DFT results

Crystal & Symmetry & System & Theory & Remark & Result & expt. \\
\hline
CaAgNiP₂ & I-4m2, no. 119 & - & GGA-PBEsol & - & formation energy -0.6 eV/atom & - \\
ZrGe2SiO8 & P1 & - & PW91 & doubtful: it includes the strain energy of another functional's geometry & energy relative to the C2 order with 100% unlike pairs -4.330 meV/atom & - \\
matlockite-type SrFBr & P4/nmm & -3% uniaxial strain along [110], other dimensions held & GGA-PBEsol & - & electron effective mass 0.32 m_e & - \\
CsPbBr₂Cl & P4/mmm, no. 123 & +2% biaxial strain in the (110) plane, other dimensions held & PET-MAD-S 1.6 (machine-learned potential) & - & energy relative to the unstrained cell 4.704 meV/atom; mean in-plane stress, positive in tension 0.888 GPa & - \\
HfZrTaS₆ & - & freestanding sheet & GGA-PBE & - & lattice constant a 3.551 Å; lattice constant b 18.52 Å; mean distance to the nearest neighbour 2.509 Å; height between the outermost atoms 3.001 Å; shortest distance from S to its first shell of neighbours 2.469 Å; longest distance from S to its first shell of neighbours 2.586 Å & - \\
VW3Ge4Si4 & Imm2 & - & GGA-PBE & - & formation energy -0.1 eV/atom & - \\
InAl2N3 & P3m1 & - & r²SCANh & - & calculated band gap 2.3 eV & - \\
WMoS₂Se₂ & Cm, no. 8 & +1.2% uniaxial strain along [001] & PET-OMAD-S+D3(BJ) (machine-learned potential) & - & energy relative to the unstrained cell 1.541 meV/atom; uniaxial stress, positive in tension 2.394 GPa & - \\
Sr₃SbCl₃ & Pm-3m, no. 221 & - & HSE03 & - & calculated band gap 2.2 eV & - \\
Pd2SbHg & Fm-3m & - & GGA-PBEsol & - & volume 18 Å³/atom & - \\
CoSb₃ skutterudite & - & - & PET-OMat-S (machine-learned potential) & - & lowest optical phonon at the zone centre (negative if imaginary) 77.46 cm⁻¹ & - \\
Ba₂TiPbO₆ & Amm2, no. 38 & +0.75% biaxial strain in the (001) plane & GGA-PBE & - & volume 15 Å³/atom & - \\
CoNi₄Si₁₀ & I4/m, no. 87 & - & SCAN & - & density of states within about 0.4 eV of the Fermi level 0.205 states/eV per atom & - \\
LaCo₂B & P6₂22, no. 180 & - & GGA-PBE & - & largest spin moment on one atom 0.000 μB & - \\
Re5FeSn2 & Amm2 & at 15 GPa & r²SCAN & - & magnetic moment 0.3 μB/atom & - \\
Lu & P63/mmc & +3% biaxial strain in the (0001) plane, other dimensions held & PET-OMAD-S (machine-learned potential) & - & energy relative to the unstrained cell 17.10 meV/atom; mean in-plane stress, positive in tension 3.178 GPa & - \\
GaAlAsSb & P3m1, no. 156 & -0.8% biaxial strain in the (0001) plane & GGA-PBE & - & strain normal to the (0001) plane 0.322 % & - \\
Ga₂AlN₃ & P3m1, no. 156 & P3m1 order with 33% unlike pairs & HSE & - & calculated band gap 3.8 eV & Ga2AlN3 (alloy, P63mc): band gap = 4.09 eV (film, photoluminescence peak) \\
Zn₂HfSnO₆ & R3, no. 146 & -0.5% uniaxial strain along [0001] & HSE06@PBE & - & calculated smallest direct gap 4.295 eV & - \\
BaSrTi2O6 & Fm-3m & +2.4% biaxial strain in the (110) plane, other dimensions held & rigid-ion Morse (force field) & - & energy relative to the unstrained cell 16.89 meV/atom; mean in-plane stress, positive in tension 8.534 GPa & - \\
Sn3SSe5 & - & sheet & GGA-PBEsol & doubtful & ionization potential 6.2 eV & - \\
Ge₃P₄ & P6₃/m, no. 176 & - & HSE & - & calculated band gap 0.0 eV & - \\
Mn₂In₃Pb₂ & Pnma, no. 62 & - & GGA-PBE & - & lattice constant a 9.475 Å; lattice constant b 4.668 Å; lattice constant c 15.13 Å & - \\
Sr₂InTaO₆ & C2/m, no. 12 & - & DFT-LDA & doubtful: it includes the strain energy of another functional's geometry & energy relative to the P4/mmm structure -101.5 meV/atom & - \\